Computed values

CsIrS2 (R3m) by GGA-PBEsol -> atomic volume 21.8 Å³/atom
CsK$_2$Co$_3$Se$_6$ (cesium potassium cobalt selenide) (C2/m, No. 12) by PET-OMat-S (machine-learned potential) -> atomic volume 22.7 Å³/atom
Zr$_2$CoSi$_2$ (zirconium cobalt silicide) (Immm, No. 71) by BEEF-vdW -> atomic volume 16.0 Å³/atom
1T-PdTe$_2$ by HSE -> atomic volume 24.4 Å³/atom [experiment: volume = 23.90 Å³/atom (113 K, diffraction)]